Calculated properties

monoclinic KEuAu2Al2 in Cm by MACE-MPA-0 (machine-learned potential) → energy of formation -0.35 eV per atom
tetragonal YInN2 in P4/nmm, tin incorporated on the indium sublattice (Sn(In)), 1 out of 8 by DFT-LDA (remark: doubtful) → theoretical widest gap near the Fermi level 0.572 eV
HfTiO4 in C2/m by GGA-PBE → energy of formation -3.29 eV per atom [observed: HfTiO4 (orthorhombic alpha-PbO2 type, disordered, Pbcn): formation enthalpy -2034 kJ/mol (powder, 298 K, oxide-melt solution calorimetry with tabulated oxide enthalpies)]
Mo3WS8, atomically thin sheet by GGA-PBEsol → electron affinity 4.08 eV
cubic Ca6SiCO2 in Fm-3m by DFT-LDA → highest zone-centre vibration of the computed cell 449.9 cm⁻¹
monoclinic WMoSe2Te2 in Cm by rev-vdW-DF2 → hole mass (harmonic mean over directions) 1.492 m_e
CaAl2Ga2O7 in P-1 by MACE-MPA-0+D3(BJ) (machine-learned potential) → energy of formation -2.78 eV per atom
monoclinic TaSnTe4 in P2/m by GGA-PBEsol → density of states within about 0.2 eV of the Fermi level 0.464 states/eV per atom